Computed values

DFT (r2SCAN) gives SrBaSbCl (space group P4/mmm) (remark: without LO-TO splitting) a highest optical phonon frequency at Γ of 127 1/cm.
DFT-PBE gives Nb₂ZrHfO₈ (space group P4̄m2) ((001) biaxial strain, ε∥ = +3%, ε⊥ = 0) an E_strain of 33.83 meV per atom and a mean in-plane normal stress in the tension-positive convention of 15.79 GPa.
DFT-PBE predicts that AlGaTeO₆ (space group P4̄2₁m) has a heat of formation of -1.76 eV per atom.
SevenNet-l3i5+D3(BJ) (machine-learned potential) predicts that gadolinium oxide bromide (space group P4/nmm) has a cell volume per atom of 20.2 Å³/atom.
PBE+D3(BJ) predicts that SnTaTiS₆ (space group P3m1) (at a pressure of 4 GPa) has a cell volume per atom of 18.3 Å³/atom.
PET-MAD-S 1.6 (machine-learned potential) gives TaGaK₄Cl₁₂ (space group R3̄m) a cell volume per atom of 27.7 Å³/atom.
WC gives NbZr₃C₄ (space group R3̄m) (ε_biax = +1% in the (0001) plane) a D(E) averaged from about 0.2 eV below to about 0.2 eV above EF of 0.278 states/eV per atom.
PBE+D3(BJ) gives wurtzite indium(III) arsenide a cell volume per atom of 28.4 Å³/atom. In experiments on InAs (F-43m), the volume is 27.79 Å³/atom (diffraction).
PBE+D3(BJ) predicts that AlInO₃ (space group P6₃/mmc) has an electron effective mass m* of 0.27 m0.
DFT-PBEsol gives hcp indium metal a D(E) averaged from about 0.2 eV below to about 0.2 eV above EF of 0.453 states/eV per atom and an average electron speed at the Fermi level of 13.97 10⁵ m/s.
DFT-PBEsol predicts that cubic KCdF3 (space group Pm-3m) has a calculated density of 4.106 g cm⁻³, a ⟨dNN⟩ of 2.374 angstrom, an a-axis length of 4.385 angstrom and an average of the 6 shortest interatomic distances from the Cd site of 2.192 angstrom.
DFT-PBE predicts that L12 Pd₃Ni (in the Al₃Ni lattice) (remark: doubtful) has a magnetic moment of 0.36 Bohr magnetons per atom.
HSE06@PBE gives NbTaLi₂O₆ (space group R3) (ε_biax = +2.4% in the (0001) plane) a theoretical Eg^dir of 5.507 eV.
DFT (r2SCAN) gives galena (lead sulphide) (space group Fm3̄m) an a-axis length of 5.967 angstrom, a calculated density of 7.479 g cm⁻³, a ⟨dNN⟩ of 2.984 angstrom, a shortest Pb nearest-neighbour distance of 2.984 angstrom and a largest Pb–ligand distance in the first coordination shell of 2.984 angstrom. In the lab, it shows a = 5.936 Å (galena) and a density of 7.5 g/cm³ (300 K).
PBE+D3(BJ) predicts that WMo3S8 (space group P-6m2) (+1.5% uniaxial strain along [11-20]) has a ⟨ε⊥⟩ of -0.273 %.
RPBE gives WSi (space group P6̄m2) a cell volume per atom of 15.2 Å³/atom.